Relaxed structures from a DFT study of interstitial W in BaTiO3 (P4mm)

They can include metastable forms and reference structures, such as a clean host or a free molecule. Learned potentials proposed many of the starting structures, and made any amorphous part.

A periodic cell (Ba12O36Ti12W, atomic moments summing to 2 μB), relaxed in r2SCAN with forces of up to 0.19 eV/Å left:
61
Lattice="-3.972 -7.944 -4.1134 3.972 -7.944 4.1134 -7.944 3.972 4.1134" pbc="T T T"
Ti -5.951 -5.956 -2.159
W -3.987 -7.945 -2.056
O -3.972 -10.013 -1.964
O -7.953 -5.952 -2.02
O -3.957 -5.878 -1.932
Ba -3.946 -11.896 0.006
Ba -0.033 -7.934 -0.005
Ba -7.941 -3.978 -0.032
Ba -3.964 -3.993 0.025
O -1.961 -13.906 0.096
O -5.911 -9.883 0.097
O -5.944 -5.974 0.146
O -9.948 -5.945 0.059
O -5.941 -2.009 0.11
O -1.964 -1.98 0.092
O -1.994 -9.914 0.162
O -1.986 -5.962 0.154
Ba -3.932 -7.916 0.639
Ti -9.926 -5.976 1.922
Ti -9.907 -1.969 1.95
Ti -1.93 -9.987 2.026
Ti -5.952 -9.935 1.97
Ti -6.024 -5.921 2.021
Ti -1.937 -5.907 2.039
Ti -5.955 -1.992 1.972
Ti -2.009 -2.008 1.973
O -1.978 -11.905 2.114
O 1.975 -11.906 2.061
O 0.008 -9.966 2.126
O -7.95 -5.966 2.097
O 0.017 -5.921 2.109
O -9.864 -3.966 2.099
O -5.991 -3.967 2.115
O -1.978 -3.979 2.113
O 1.983 -3.98 2.059
O -7.944 -1.958 2.089
O -3.986 -2.021 2.106
O -5.929 0.001 2.076
O -2.078 -0.012 2.104
O -3.976 -9.958 2.193
O -5.985 -7.948 2.174
O -1.912 -7.941 2.197
O -3.962 -5.913 2.204
Ba -3.977 -3.972 4.035
Ba -7.961 -7.966 4.063
Ba 0.035 -7.961 4.069
Ba -7.961 0.02 4.053
Ba -3.954 0 4.095
O -6.006 -9.964 4.196
Ba -3.955 -7.948 4.155
O -6.019 -5.967 4.174
O -1.933 -5.955 4.182
O -5.989 -1.951 4.16
Ti -5.993 -6.011 6.02
Ti -1.91 -6.003 6.038
Ti -5.999 -1.939 6.005
O -3.992 -6.018 6.095
O -6.025 -3.964 6.093
O -1.945 -3.971 6.119
O -3.982 -1.95 6.112
Ba -3.995 -4 7.605

A periodic cell (Ba12O36Ti12W, charge +1, atomic moments summing to 2.8 μB), relaxed in r2SCAN with forces of up to 0.26 eV/Å left:
61
Lattice="-3.972 -7.944 -4.1134 3.972 -7.944 4.1134 -7.944 3.972 4.1134" pbc="T T T"
Ti -5.975 -5.936 -2.156
W -4.012 -7.972 -2.053
O -1.944 -7.946 -1.971
O -7.959 -5.938 -2.018
O -3.969 -5.91 -1.957
O -1.99 -3.973 -2.03
Ba -3.94 -11.888 0
Ba -0.037 -7.932 -0.007
Ba -7.951 -3.97 -0.031
Ba -3.963 -3.998 0.013
O -1.959 -13.914 0.118
O -5.896 -9.876 0.09
O -9.944 -5.937 0.083
O -5.938 -2.012 0.117
O -1.964 -1.977 0.101
O -1.994 -9.921 0.17
O -5.943 -5.974 0.157
O -1.986 -5.958 0.17
Ba -3.92 -7.901 0.653
Ti -5.95 -9.927 1.933
Ti -9.911 -5.992 1.92
Ti -9.89 -1.956 1.942
Ti -1.926 -9.978 2.021
Ti -6.017 -5.91 2.012
Ti -1.928 -5.891 2.032
Ti -5.937 -1.989 1.962
Ti -2.002 -2.004 1.954
O -1.991 -11.918 2.134
O 0.011 -9.977 2.117
O -9.909 -7.95 2.077
O -7.951 -5.969 2.103
O 0.027 -5.915 2.101
O -5.999 -3.97 2.126
O -1.983 -3.977 2.125
O 0.016 -2.087 2.107
O -7.955 -1.965 2.087
O -3.999 -2.019 2.103
O -5.939 0.008 2.077
O -2.099 0.004 2.117
O -3.982 -9.958 2.183
O -5.987 -7.959 2.176
O -1.911 -7.952 2.206
O -3.973 -5.909 2.207
Ba -3.976 -3.966 4.035
Ba -7.957 0.023 4.043
Ba -7.962 -7.975 4.063
Ba -3.954 -7.951 4.142
Ba 0.04 -7.96 4.065
Ba -3.957 0.005 4.091
O -6.004 -9.971 4.226
O -6.016 -5.976 4.18
O -1.924 -5.957 4.182
O -5.99 -1.948 4.162
Ti -5.998 -6.003 6.005
Ti -1.918 -6.002 6.014
Ti -6.001 -1.941 5.99
O -3.984 -6.012 6.094
O -6.022 -3.97 6.101
O -1.951 -3.967 6.119
O -3.975 -1.953 6.103
Ba -3.991 -3.99 7.592

A periodic cell (Ba12O36Ti12W, charge +2, atomic moments summing to 3.6 μB), relaxed in r2SCAN with forces of up to 0.22 eV/Å left:
61
Lattice="-3.972 -7.944 -4.1134 3.972 -7.944 4.1134 -7.944 3.972 4.1134" pbc="T T T"
Ti -5.935 -5.958 -2.238
O -3.909 -9.876 -2.056
O -5.896 -7.883 -2.066
O -3.934 -5.929 -2.04
O -1.966 -3.943 -2.003
Ba -7.944 -3.945 -0.601
Ba -3.897 -7.897 -0.054
O -1.909 -13.848 0.015
O -5.944 -9.843 0.012
Ba -7.895 -7.848 -0.043
O -9.889 -5.902 0.037
Ba -0.011 -3.951 0.006
Ba -3.968 -3.921 -0.038
O -1.93 -9.858 0.091
O -5.925 -5.91 0.089
O -1.944 -1.958 0.069
O -1.969 -5.922 0.156
O -6.004 -2.002 0.153
Ba 0.045 -7.88 0.606
Ti -5.968 -9.88 1.852
Ti -1.957 -9.893 1.929
Ti -9.982 -5.989 1.911
Ti -5.832 -6.014 1.931
Ti -10.011 -1.849 1.928
O -1.928 -11.891 2.008
O -3.969 -9.858 2.004
O -7.889 -9.848 2.046
Ti -1.974 -5.865 2.021
Ti -1.97 -1.938 1.966
O -9.869 -7.866 2.055
O -5.946 -7.89 2.063
O -3.964 -5.923 2.107
O -7.913 -5.823 2.088
O -5.935 -3.966 2.127
O -9.799 -3.929 2.095
Ti -7.875 -3.897 2.066
O -1.977 -3.912 2.108
W -5.888 -1.9 2.101
O -3.932 -1.912 2.074
O -5.936 0.052 2.069
O -0.003 -9.917 2.163
O -1.99 -7.921 2.158
O 2.076 -7.894 2.157
O 0.026 -5.863 2.159
O -7.964 -1.955 2.155
Ba 0.014 -3.925 4.03
Ba -7.888 -11.883 4.061
Ba -3.95 -7.937 4.061
Ba 0.018 -7.919 4.117
Ba -7.905 -7.841 4.072
Ba -3.962 -3.951 4.109
O -5.927 -1.939 4.126
O -5.929 -9.884 4.219
O -2.007 -5.925 4.166
O -5.946 -5.914 4.265
Ti -2.014 -5.946 6.038
O 0.047 -5.96 6.087
Ti -5.878 -5.935 6.141
O -2.013 -3.913 6.086
O -3.949 -5.953 6.204
Ti -5.872 -1.923 6.17

A periodic cell (Ba12O36Ti12W, charge +2), relaxed in r2SCAN with forces of up to 0.20 eV/Å left:
61
Lattice="-3.972 -7.944 -4.1134 3.972 -7.944 4.1134 -7.944 3.972 4.1134" pbc="T T T"
Ti -5.931 -5.968 -2.208
O -5.911 -7.89 -2.064
O -3.946 -5.938 -2.05
O -3.874 -9.844 -2.038
O -2.01 -3.912 -2.012
Ba -7.993 -3.995 -0.525
Ba -7.926 -7.886 -0.054
Ba -3.905 -7.912 -0.057
Ba -3.957 -3.942 -0.056
O -1.92 -13.846 0.019
O -5.937 -9.859 0.037
O -5.93 -5.949 0.031
Ba -0.016 -3.915 0.021
O -1.924 -9.86 0.117
O -9.873 -5.887 0.076
O -1.95 -5.923 0.145
O -5.967 -1.975 0.15
O -1.962 -1.956 0.116
Ba -0.012 -7.906 0.517
Ti -5.972 -9.886 1.877
Ti -5.878 -6.005 1.889
Ti -9.945 -5.95 1.927
Ti -9.99 -1.877 1.918
O -1.941 -11.887 2.049
O -7.919 -9.872 2.046
O -3.966 -9.871 2.044
Ti -1.975 -9.908 1.965
Ti -2.018 -5.876 1.995
O -5.767 -4.035 2.041
Ti -2.024 -1.949 1.966
O -5.958 -7.908 2.053
O 2.04 -7.882 2.143
O -9.842 -7.846 2.07
O -3.929 -5.972 2.084
O 0.068 -5.874 2.135
O -7.844 -5.761 2.086
O -9.714 -3.872 2.106
O -1.951 -3.928 2.115
Ti -7.685 -3.725 2.061
W -5.982 -1.984 2.083
O -3.93 -1.963 2.106
O -8.014 -1.781 2.095
O -5.981 0.061 2.092
O 0.01 -9.897 2.159
O -1.962 -7.916 2.157
Ba -3.975 -7.93 4.047
Ba 0.025 -3.925 4.036
Ba -7.911 -11.882 4.06
Ba -7.92 -7.859 4.069
Ba 0.006 -7.922 4.139
Ba -3.952 -3.963 4.117
O -5.944 -1.944 4.135
O -5.949 -9.894 4.187
O -2 -5.94 4.184
O -5.951 -5.899 4.262
Ti -2.029 -5.988 6.023
Ti -5.911 -5.952 6.105
O 0.041 -5.947 6.109
O -1.998 -3.918 6.111
O -3.958 -5.926 6.216
Ti -5.91 -1.944 6.16

A periodic cell (Ba26O78Ti26W, charge +2, atomic moments summing to 3.7 μB), relaxed in r2SCAN:
131
Lattice="11.9159 3.972 0 0 11.9159 -4.1134 3.972 0 12.3402" pbc="T T T"
Ti 2.073 9.848 -2.15
Ti 9.936 9.923 -2.157
Ti 9.847 13.812 -2.162
Ti 5.978 9.945 -2.144
O 1.996 7.945 -1.991
O 5.956 7.95 -1.994
O 3.969 9.923 -1.992
O 7.943 9.943 -2.003
O 11.919 9.937 -1.998
O 5.945 11.921 -1.994
O 9.921 11.916 -1.997
O 7.945 13.886 -2.005
O 2.019 11.918 -1.942
O 11.914 13.868 -1.949
Ba 3.989 3.985 -0.045
Ba 7.949 3.97 -0.047
Ba 3.985 7.935 -0.01
Ba 11.92 7.935 -0.045
Ba 7.924 7.957 -0.043
Ba 3.965 11.913 0.015
Ba 7.93 11.905 -0.01
Ba 11.914 11.926 0.008
O 1.98 1.978 0.127
O 5.957 1.981 0.118
O 9.942 5.949 0.111
O 1.985 5.951 0.118
O 5.967 5.951 0.111
O 5.953 9.928 0.113
O 9.934 9.927 0.115
O 1.977 9.932 0.174
O 9.933 13.904 0.169
Ti 9.841 6.039 1.942
Ti 5.954 1.982 1.957
Ti 2.067 2.068 1.953
Ti 5.93 5.941 1.953
Ti 1.975 5.957 1.953
Ti 2.034 9.869 2.021
Ti 5.98 9.908 1.958
Ti 9.932 9.938 1.95
Ti 9.884 13.86 2.015
O 3.975 1.999 2.113
O 1.998 3.969 2.116
O 5.974 3.967 2.108
W 11.918 3.969 2.082
O 3.981 5.941 2.101
O 7.952 5.961 2.104
O 2 7.915 2.121
O 5.965 7.931 2.096
O 9.924 7.938 2.107
O 3.98 9.902 2.125
O 7.949 9.918 2.095
O 11.919 9.913 2.107
O 5.952 11.914 2.103
O 9.916 11.89 2.124
O 7.934 13.882 2.119
O 9.902 3.971 2.159
O 11.916 5.985 2.161
O 11.908 13.847 2.2
Ba 3.986 11.911 4.028
Ba 3.991 3.979 4.1
Ba 7.957 3.973 4.12
Ba 3.987 7.913 4.084
Ba 7.95 7.933 4.082
Ba 11.914 7.931 4.123
Ba 7.94 11.897 4.084
Ba 11.896 11.885 4.087
O 5.961 1.989 4.23
O 5.97 5.956 4.228
O 5.988 9.896 4.179
O 9.927 9.914 4.234
O 13.903 9.918 4.231
O 13.893 13.849 4.197
O 9.907 13.877 4.241
O 1.982 1.988 4.289
O 9.936 5.953 4.29
Ba 11.92 3.977 4.782
Ti 5.999 9.87 6.004
Ti 13.858 13.84 6.016
Ti 5.971 1.983 6.072
Ti 5.952 5.943 6.068
Ti 9.883 6.021 6.135
Ti 13.952 6.017 6.136
O 3.98 9.871 6.122
Ti 9.93 9.942 6.069
Ti 13.899 9.925 6.066
O 6.013 11.923 6.118
Ti 9.913 13.899 6.07
O 3.985 2.011 6.241
O 5.97 3.984 6.216
O 3.979 5.976 6.219
O 7.935 5.978 6.245
O 5.976 7.948 6.21
O 9.911 7.957 6.248
O 13.92 7.968 6.241
O 7.942 9.919 6.212
O 11.914 9.925 6.223
O 9.915 11.91 6.231
O 13.888 11.91 6.22
O 11.917 13.879 6.209
O 9.883 3.959 6.317
O 13.946 3.974 6.323
O 11.909 6.012 6.319
Ba 3.974 11.913 7.597
Ba 3.99 4.002 8.2
Ba 7.949 3.992 8.203
Ba 7.945 7.95 8.206
Ba 3.976 7.953 8.182
Ba 11.897 7.972 8.207
Ba 7.93 11.912 8.184
Ba 11.894 11.899 8.185
O 5.988 2.016 8.296
Ba 11.898 3.975 8.284
O 13.898 6.011 8.312
O 13.91 13.905 8.346
O 5.957 5.976 8.352
O 9.91 5.982 8.358
O 5.948 9.941 8.357
O 9.917 9.94 8.355
O 13.905 9.945 8.35
Ti 5.996 2.024 10.114
Ti 13.857 6.01 10.131
O 3.981 2.047 10.238
O 13.853 3.973 10.229
Ti 5.951 5.95 10.186
Ti 9.905 5.98 10.195
O 7.945 2.002 10.334
O 5.974 3.98 10.327
O 9.942 3.97 10.336
O 7.946 5.964 10.347
O 11.923 5.979 10.324
O 13.892 7.957 10.333

A periodic cell (Ba26O78Ti26W, charge +2, atomic moments summing to 3.6 μB), relaxed in r2SCAN with forces of up to 0.11 eV/Å left:
131
Lattice="11.9159 3.972 0 0 11.9159 -4.1134 3.972 0 12.3402" pbc="T T T"
O 5.933 13.874 -3.97
Ti 1.906 9.838 -2.163
Ti 6.06 9.826 -2.14
Ti 9.964 9.945 -2.148
Ti 9.921 13.901 -2.127
O 2.013 7.963 -2.004
O 5.945 7.953 -1.999
O 7.945 9.925 -1.992
O 11.928 9.947 -2.008
O 3.978 10.026 -1.956
O 2.089 11.916 -1.969
Ti 4.014 11.948 -2.021
O 5.961 11.888 -1.959
O 9.934 11.915 -1.993
O 7.964 13.909 -2.006
O 11.952 13.916 -2.014
Ba 3.978 3.962 -0.045
Ba 7.947 3.969 -0.038
Ba 7.957 7.925 -0.003
Ba 3.978 7.959 0.004
Ba 11.898 7.95 -0.049
Ba 7.968 11.883 0.041
Ba 11.912 11.906 -0.008
O 1.99 1.979 0.103
O 9.939 5.944 0.109
O 1.991 5.954 0.112
O 5.952 5.951 0.109
O 9.935 9.923 0.112
O 9.948 13.901 0.097
O 1.991 9.929 0.172
O 5.957 9.925 0.154
Ba 3.962 11.897 0.63
Ti 1.883 2.074 1.941
Ti 1.993 5.969 1.947
Ti 9.886 5.931 1.954
Ti 5.94 5.965 1.98
Ti 1.94 9.885 2.026
Ti 6.013 9.866 2.02
Ti 9.969 9.897 1.962
Ti 9.941 13.892 1.962
O 3.942 1.981 2.146
W 6.006 2.035 2.115
O 1.982 3.96 2.105
O 5.965 3.979 2.107
O 9.946 3.971 2.114
O 3.964 5.944 2.11
O 7.961 5.939 2.102
O 11.937 5.934 2.101
O 1.97 7.916 2.125
O 5.971 7.923 2.105
O 9.949 7.929 2.098
O 7.954 9.903 2.122
O 11.921 9.914 2.097
O 9.93 11.91 2.1
O 11.913 13.88 2.119
O 3.963 9.881 2.192
O 6 11.921 2.167
Ba 7.963 11.904 4.031
Ba 3.944 3.98 4.15
Ba 7.982 3.995 4.136
Ba 11.94 3.97 4.121
Ba 3.953 7.922 4.093
Ba 7.96 7.916 4.089
Ba 11.918 7.928 4.089
Ba 11.909 11.903 4.092
O 5.962 1.99 4.16
O 5.959 5.952 4.21
O 9.947 5.953 4.23
O 5.955 9.885 4.19
O 9.962 9.896 4.186
O 13.895 9.914 4.235
Ba 3.951 11.907 4.168
O 9.951 13.921 4.197
O 1.985 1.98 4.281
O 13.882 13.877 4.25
Ti 5.916 9.855 6.021
Ti 9.967 9.874 6.018
Ti 9.965 13.923 6.037
Ti 5.954 5.941 6.067
Ti 9.933 5.944 6.077
Ti 13.857 6.011 6.135
O 7.956 9.88 6.133
Ti 13.891 9.945 6.072
O 5.919 11.932 6.115
O 9.968 11.912 6.136
Ti 13.883 13.9 6.097
Ti 5.996 2.023 6.178
O 7.961 2.001 6.202
O 5.972 3.995 6.199
O 9.944 3.978 6.212
O 3.972 5.954 6.222
O 7.953 5.972 6.218
O 11.907 5.972 6.247
O 5.948 7.947 6.208
O 9.947 7.944 6.212
O 13.885 7.954 6.247
O 3.98 9.913 6.206
O 11.915 9.921 6.22
O 13.888 11.906 6.236
O 11.913 13.911 6.222
O 3.966 2.03 6.283
O 13.862 3.964 6.312
Ba 7.929 11.901 7.639
Ba 3.951 3.994 8.203
Ba 7.969 3.987 8.195
Ba 11.918 3.978 8.21
Ba 3.954 7.933 8.184
Ba 7.955 7.946 8.183
Ba 11.918 7.94 8.207
Ba 3.972 11.908 8.18
Ba 11.904 11.915 8.187
O 5.958 2.035 8.27
O 5.966 5.971 8.338
O 5.977 9.936 8.339
O 13.909 13.896 8.338
O 9.929 5.965 8.359
O 13.883 5.975 8.356
O 9.924 9.933 8.36
O 13.894 9.938 8.354
Ti 5.921 2.02 10.126
O 7.936 2.03 10.243
Ti 5.975 5.931 10.174
Ti 9.928 5.926 10.208
Ti 13.882 5.973 10.198
O 3.98 2.004 10.309
O 5.952 3.985 10.315
O 9.935 3.974 10.33
O 13.91 3.97 10.342
O 7.943 5.958 10.343
O 11.913 5.964 10.35
O 13.903 7.947 10.345

A periodic cell (Ba12O36Ti12W, charge +3, atomic moments summing to 0.9 μB), relaxed in r2SCAN with forces of up to 0.24 eV/Å left:
61
Lattice="-3.972 -7.944 -4.1134 3.972 -7.944 4.1134 -7.944 3.972 4.1134" pbc="T T T"
Ti -5.932 -5.972 -2.161
O -5.887 -7.869 -2.063
O -3.892 -9.86 -2.041
O -3.929 -5.933 -2.043
O -1.984 -3.929 -1.999
Ba -7.994 -3.967 -0.607
Ba -3.895 -7.91 -0.062
Ba -3.953 -3.934 -0.055
O -1.894 -13.832 0.005
O -5.95 -9.842 0.023
Ba -7.929 -7.871 -0.045
O -5.929 -5.918 0.032
Ba -0.004 -3.95 0.017
O -1.92 -9.863 0.091
O -9.881 -5.901 0.065
O -1.944 -1.951 0.112
O -1.955 -5.93 0.174
O -6.011 -2.022 0.212
Ba 0.014 -7.889 0.61
Ti -5.986 -9.865 1.85
Ti -1.978 -9.904 1.909
Ti -9.961 -5.975 1.91
Ti -5.872 -5.994 1.878
Ti -9.995 -1.885 1.9
O -1.931 -11.887 2.03
O -3.97 -9.862 2.005
O -7.923 -9.839 2.026
Ti -2.041 -5.865 2.004
Ti -1.988 -1.95 1.953
O -9.848 -7.858 2.061
O -5.955 -7.886 2.055
O -3.945 -5.956 2.091
O -7.876 -5.774 2.079
O -5.826 -4.011 2.102
O -9.743 -3.906 2.104
O -1.964 -3.927 2.117
Ti -7.764 -3.805 2.055
O -7.995 -1.874 2.121
W -5.912 -1.926 2.083
O -3.915 -1.917 2.071
O -5.952 0.065 2.072
O 0.009 -9.914 2.183
O -1.984 -7.941 2.188
O 2.068 -7.843 2.158
O 0.102 -5.858 2.152
Ti 2.042 -5.923 2.213
Ba -3.978 -7.934 4.046
Ba 0.005 -3.916 4.032
O -5.956 -1.972 3.998
Ba -7.885 -11.897 4.069
Ba 0.014 -7.919 4.131
Ba -7.903 -7.839 4.075
Ba -3.973 -3.948 4.12
O -5.945 -9.885 4.194
O -2.002 -5.935 4.183
O -5.947 -5.905 4.284
Ti -2.038 -5.96 6.009
Ti -5.898 -5.985 6.113
O 0.066 -5.962 6.083
O -2.035 -3.913 6.088
O -3.96 -5.941 6.217

A periodic cell (Ba26O78Ti26W, atomic moments summing to 2 μB), relaxed in r2SCAN:
131
Lattice="11.9159 3.972 0 0 11.9159 -4.1134 3.972 0 12.3402" pbc="T T T"
Ti 2.026 9.887 -2.145
Ti 5.956 9.941 -2.137
Ti 9.927 9.945 -2.148
Ti 9.881 13.855 -2.149
O 1.997 7.935 -1.991
O 5.954 7.946 -1.99
O 3.973 9.914 -1.993
O 7.937 9.936 -1.999
O 11.914 9.935 -1.995
O 2.049 11.915 -1.954
O 5.939 11.915 -1.993
O 9.91 11.906 -1.994
O 11.911 13.83 -1.958
O 7.931 13.878 -2.001
Ba 3.982 3.978 -0.027
Ba 7.947 3.967 -0.04
Ba 3.979 7.937 -0.009
Ba 11.919 7.936 -0.041
Ba 7.931 7.95 -0.033
Ba 3.966 11.914 0.018
Ba 7.931 11.909 -0.013
Ba 11.913 11.918 0.017
O 1.97 1.969 0.123
O 5.954 1.981 0.114
O 9.948 5.941 0.109
O 1.983 5.95 0.117
O 5.965 5.952 0.108
O 5.953 9.928 0.112
O 9.932 9.926 0.115
O 1.968 9.937 0.167
O 9.938 13.911 0.162
Ti 2.031 2.026 1.964
Ti 5.956 1.982 1.966
Ti 1.985 5.935 1.964
Ti 5.957 5.944 1.96
Ti 9.886 5.993 1.951
Ti 2.033 9.867 2.027
Ti 5.982 9.912 1.964
Ti 9.933 9.912 1.96
Ti 9.883 13.851 2.022
O 3.98 2.004 2.115
O 2.003 3.977 2.118
O 5.973 3.972 2.111
O 9.857 3.969 2.15
W 11.911 3.969 2.084
O 3.981 5.947 2.106
O 7.94 5.97 2.106
O 2 7.919 2.122
O 5.961 7.937 2.1
O 9.916 7.947 2.11
O 3.977 9.902 2.126
O 7.943 9.921 2.099
O 11.918 9.916 2.111
O 5.951 11.908 2.107
O 9.915 11.894 2.125
O 7.936 13.879 2.122
O 11.915 6.023 2.151
O 11.905 13.844 2.205
O 13.945 15.882 2.212
Ba 3.987 11.911 4.031
Ba 3.986 3.974 4.096
Ba 7.949 3.972 4.126
Ba 3.991 7.91 4.085
Ba 7.955 7.926 4.082
Ba 11.912 7.933 4.127
Ba 7.942 11.894 4.089
Ba 11.898 11.881 4.092
O 5.958 1.989 4.23
O 5.967 5.955 4.231
O 5.986 9.896 4.183
O 9.926 9.915 4.236
O 13.902 9.919 4.231
O 13.892 13.849 4.194
O 9.906 13.876 4.242
O 1.973 1.98 4.281
O 9.941 5.945 4.285
Ba 11.917 3.974 4.79
Ti 6.008 9.871 6.018
Ti 13.869 13.839 6.024
Ti 5.963 1.989 6.081
Ti 5.946 5.948 6.08
Ti 9.875 6.012 6.145
Ti 13.94 6.019 6.144
O 3.967 9.869 6.125
Ti 9.937 9.936 6.083
Ti 13.9 9.928 6.077
O 6.012 11.927 6.12
Ti 9.923 13.889 6.083
O 3.985 2.007 6.243
O 5.969 3.978 6.22
O 3.976 5.973 6.226
O 7.935 5.975 6.249
O 5.971 7.947 6.217
O 13.918 7.962 6.239
O 7.937 9.918 6.22
O 11.91 9.924 6.23
O 9.913 11.913 6.237
O 13.881 11.912 6.223
O 11.91 13.883 6.215
O 9.881 3.96 6.322
O 11.914 6.011 6.324
O 9.91 7.954 6.25
Ba 3.972 11.915 7.597
Ba 3.986 4.001 8.21
Ba 7.949 3.99 8.214
Ba 3.97 7.953 8.19
Ba 7.937 7.953 8.221
Ba 11.894 7.973 8.22
Ba 7.932 11.915 8.192
Ba 11.9 11.908 8.205
O 5.986 2.015 8.298
Ba 11.897 3.972 8.293
O 5.954 5.974 8.35
O 13.897 6.011 8.309
O 5.937 9.947 8.349
O 13.902 9.944 8.346
O 13.915 13.913 8.346
O 9.909 5.982 8.358
O 9.915 9.939 8.35
Ti 6.002 2.026 10.128
Ti 13.861 6.011 10.139
O 3.974 2.049 10.24
O 13.848 3.979 10.231
Ti 5.947 5.969 10.197
Ti 9.904 5.972 10.207
O 7.94 2.006 10.338
O 5.969 3.981 10.333
O 9.938 3.975 10.342
O 11.919 5.978 10.329
O 13.887 7.956 10.338
O 7.946 5.961 10.351

A periodic cell (Ba26O78Ti26W, atomic moments summing to 1.8 μB), relaxed in r2SCAN:
131
Lattice="11.9159 3.972 0 0 11.9159 -4.1134 3.972 0 12.3402" pbc="T T T"
Ti 1.938 9.883 -2.149
Ti 6.031 9.862 -2.127
Ti 9.944 9.94 -2.128
Ti 9.898 13.905 -2.111
O 5.939 7.949 -1.99
O 2.026 7.988 -1.996
O 7.967 9.894 -1.98
O 11.935 9.956 -1.991
O 2.121 11.945 -1.964
O 6.078 11.856 -1.98
O 9.943 11.917 -1.98
Ti 4.119 12.063 -2.001
O 7.975 13.903 -1.996
O 11.97 13.935 -2
O 4.001 10.067 -1.95
Ba 3.972 3.973 -0.032
Ba 7.941 3.973 -0.01
Ba 7.952 7.927 0.009
Ba 3.978 7.963 0.018
Ba 11.899 7.955 -0.03
Ba 11.915 11.918 -0.002
O 1.977 1.986 0.096
O 5.933 1.963 0.137
O 9.937 5.949 0.122
O 1.987 5.965 0.121
O 5.951 5.953 0.121
O 9.934 9.927 0.128
Ba 7.966 11.886 0.051
O 9.945 13.904 0.113
O 1.993 9.935 0.192
O 5.957 9.926 0.164
Ba 3.938 11.874 0.645
Ti 1.914 2.051 1.953
Ti 5.948 5.935 1.996
Ti 9.907 5.939 1.977
Ti 1.993 5.951 1.968
Ti 6.01 9.862 2.039
Ti 9.969 9.909 1.985
Ti 9.932 13.904 1.989
W 5.961 1.993 2.116
O 3.905 2.106 2.123
O 1.941 3.987 2.115
O 5.956 3.994 2.117
O 9.946 3.974 2.128
O 7.962 5.947 2.119
O 11.926 5.936 2.113
O 3.954 5.952 2.122
O 1.962 7.924 2.146
O 5.971 7.924 2.123
O 9.949 7.932 2.113
Ti 1.93 9.872 2.057
O 7.953 9.904 2.138
O 11.91 9.933 2.114
O 9.924 11.911 2.118
O 11.907 13.88 2.14
O 3.964 9.873 2.213
O 5.994 11.915 2.178
Ba 7.96 11.909 4.05
Ba 7.969 3.987 4.137
Ba 11.942 3.972 4.134
Ba 3.954 7.916 4.11
Ba 7.962 7.916 4.103
Ba 11.917 7.93 4.104
Ba 11.903 11.901 4.114
O 5.943 1.976 4.156
Ba 3.942 3.982 4.16
O 9.941 5.949 4.241
O 5.957 5.951 4.224
O 5.956 9.886 4.201
O 9.956 9.899 4.201
O 13.894 9.916 4.25
Ba 3.951 11.905 4.184
O 9.943 13.92 4.215
O 1.985 1.982 4.289
O 13.878 13.876 4.258
Ti 5.919 9.862 6.039
Ti 9.969 9.884 6.049
Ti 5.954 5.95 6.09
Ti 9.926 5.954 6.099
O 7.945 9.871 6.149
Ti 13.896 9.945 6.099
O 5.908 11.93 6.127
Ti 9.961 13.927 6.075
Ti 13.884 13.895 6.117
Ti 5.982 2.022 6.192
O 7.953 1.998 6.212
O 5.971 3.981 6.209
O 9.941 3.969 6.23
O 3.973 5.948 6.241
O 7.947 5.962 6.234
Ti 13.85 6.009 6.155
O 5.942 7.939 6.223
O 9.944 7.933 6.223
O 3.975 9.912 6.225
O 11.915 9.915 6.235
O 9.963 11.908 6.155
O 11.91 13.913 6.244
O 3.971 2.021 6.295
O 13.856 3.962 6.332
O 11.905 5.965 6.259
O 13.887 7.947 6.264
O 13.889 11.907 6.251
Ba 7.913 11.89 7.665
Ba 3.955 3.994 8.224
Ba 7.966 3.987 8.217
Ba 11.914 3.979 8.234
Ba 3.959 7.938 8.212
Ba 7.954 7.946 8.201
Ba 11.914 7.941 8.23
Ba 3.968 11.913 8.199
Ba 11.908 11.911 8.206
O 5.956 2.032 8.283
O 5.965 5.973 8.349
O 9.924 9.926 8.349
O 5.984 9.95 8.344
O 9.926 5.965 8.363
O 13.883 5.976 8.365
O 13.898 9.938 8.361
O 13.908 13.9 8.352
Ti 5.927 2.021 10.155
Ti 5.97 5.941 10.197
Ti 9.928 5.946 10.225
Ti 13.889 5.969 10.219
O 3.972 2.005 10.324
O 7.924 2.031 10.266
O 5.946 3.993 10.327
O 9.931 3.978 10.348
O 13.905 3.975 10.358
O 7.937 5.963 10.357
O 11.909 5.968 10.364
O 13.915 7.949 10.359

A periodic cell (Ba12O36Ti12W, charge +1, atomic moments summing to 2.7 μB), relaxed in r2SCAN with forces of up to 0.19 eV/Å left:
61
Lattice="-3.972 -7.944 -4.1134 3.972 -7.944 4.1134 -7.944 3.972 4.1134" pbc="T T T"
Ti -5.919 -5.962 -2.222
O -5.901 -7.89 -2.069
O -3.884 -9.862 -2.047
O -3.945 -5.929 -2.037
O -2.002 -3.923 -2.009
Ba -7.967 -3.96 -0.587
Ba -3.907 -7.898 -0.057
O -1.91 -13.844 0.022
O -5.945 -9.848 0.009
Ba -7.906 -7.865 -0.049
O -9.882 -5.898 0.034
Ba -3.961 -3.939 -0.04
Ba -0.01 -3.938 0.024
O -1.93 -9.856 0.114
O -5.934 -5.923 0.065
O -1.964 -5.928 0.148
O -5.999 -2 0.133
O -1.944 -1.962 0.079
Ba 0.022 -7.89 0.594
Ti -5.975 -9.865 1.857
Ti -5.866 -5.976 1.926
Ti -9.952 -5.95 1.917
Ti -9.972 -1.879 1.929
O -1.933 -11.895 2.021
O -7.905 -9.852 2.043
O -3.976 -9.86 2.015
Ti -1.97 -9.901 1.968
O -9.853 -7.853 2.05
Ti -2.008 -5.873 2.023
Ti -2.002 -1.945 1.967
O -5.952 -7.906 2.054
O -3.936 -5.964 2.101
O -7.892 -5.792 2.089
O -5.804 -4.003 2.083
O -9.767 -3.909 2.077
O -1.965 -3.923 2.108
Ti -7.768 -3.8 2.08
W -5.94 -1.958 2.092
O -3.92 -1.934 2.073
O -8.002 -1.841 2.125
O -5.954 0.053 2.071
O -0.004 -9.92 2.168
O -1.989 -7.93 2.168
O 2.061 -7.89 2.154
O 0.046 -5.866 2.158
Ba 0.023 -3.923 4.031
Ba -7.903 -11.881 4.063
Ba -3.96 -7.93 4.06
Ba 0.012 -7.923 4.134
Ba -7.914 -7.848 4.071
Ba -3.953 -3.96 4.121
O -5.94 -1.954 4.117
O -5.944 -9.882 4.2
O -2.003 -5.929 4.169
O -5.95 -5.91 4.255
Ti -2.016 -5.977 6.037
Ti -5.887 -5.954 6.142
O 0.046 -5.967 6.095
O -2.022 -3.909 6.091
O -3.958 -5.949 6.208
Ti -5.891 -1.919 6.174
